Experiment gives Zn2V2O7 (C2/c) a bulk modulus of 58 GPa (powder, synchrotron XRD under pressure). At the a learned potential, Reuss's bound at 300 K, on a structure that the potential relaxed and DFT didn't level, Zn2V2O7 (zinc pyrovanadate) in P21/c shows a KR (300 K, MLIP) of 105.3 GPa.